r²SCAN+U run on MnFeSiO₄ (space group #46) finished: mean atomic volume = 10.5 Å³/atom
GGA-PBE run on La₂GeTe (space group #166) finished: mean atomic volume = 32.8 Å³/atom
r²SCAN run on Sr₂ClF₃ (space group #164) finished: mean atomic volume = 17.5 Å³/atom
r²SCAN+rVV10 run on KMnO₂ (space group #11) finished: mean atomic volume = 13.4 Å³/atom
r²SCAN run on VOF (space group #31) finished: mean atomic volume = 10.9 Å³/atom
r²SCAN+rVV10 run on NaBO₂ (space group #4) finished: mean atomic volume = 10.1 Å³/atom; vs measured: NaBO2 (R-3c): volume = 11.08 Å³/atom (diffraction)
r²SCAN+U run on tetragonal rutile VO₂ finished: mean atomic volume = 9.8 Å³/atom; vs measured: volume = 9.77 Å³/atom (diffraction)
r²SCAN+U+rVV10 run on rokühnite (FeCl₂·2H₂O) finished: mean atomic volume = 12.1 Å³/atom; vs measured: volume = 12.06 Å³/atom (diffraction)
GGA-PBE run on Na₅Mn₆Sb₄P₂ (space group #139) finished: mean atomic volume = 21.9 Å³/atom
r²SCAN run on Li₂FeN₂ (space group #72), spin-paired calculation finished: mean atomic volume = 9.6 Å³/atom
r²SCAN run on BaZrO₃ (space group #194) finished: mean atomic volume = 15.5 Å³/atom; vs measured: BaZrO3 (Pm-3m): volume = 14.73 Å³/atom (diffraction)
r²SCAN+rVV10 run on La4Cu2O4Se3 (space group I4/mmm) finished: mean atomic volume = 18.8 Å³/atom
GGA-PBE run on BiVO₄ (space group #31) finished: mean atomic volume = 17.5 Å³/atom; vs measured: BiVO4 (Pbcn): volume = 13.46 Å³/atom (diffraction)
r²SCAN run on EuNi₄Cu (space group #65) finished: mean atomic volume = 13.9 Å³/atom
r²SCAN+rVV10 run on LaSBr (space group #14) finished: mean atomic volume = 29.4 Å³/atom
r²SCAN+rVV10 run on Bi₂ThO₄Se (space group #123) finished: mean atomic volume = 17.1 Å³/atom
r²SCAN run on Sc₂O₃ (space group #167), spin-paired calculation finished: mean atomic volume = 11.7 Å³/atom; vs measured: Sc2O3 (Ia-3): volume = 11.80 Å³/atom (diffraction)
r²SCAN+U+rVV10 run on FeCr2Cl6 (space group Pnnm) finished: mean atomic volume = 21.7 Å³/atom
r²SCAN run on Pd₆As₂Se₁₁ (space group #1) finished: mean atomic volume = 25.0 Å³/atom
r²SCAN run on LuCl₃ (space group #12) finished: mean atomic volume = 30.3 Å³/atom
rev-vdW-DF2 run on AgTaS₃ (space group #63) finished: mean atomic volume = 18.5 Å³/atom; vs measured: volume = 18.39 Å³/atom (diffraction)
GGA-PBE run on Ca₃YMg₄ (space group #229), spin-paired calculation finished: mean atomic volume = 30.0 Å³/atom
r²SCAN+U run on BiFeO₃ (space group #198) finished: mean atomic volume = 13.3 Å³/atom; vs measured: BiFeO3 (R3c): volume = 12.47 Å³/atom (295 K, diffraction)
r²SCAN run on Y₂HgS₄ (space group #227) finished: mean atomic volume = 25.6 Å³/atom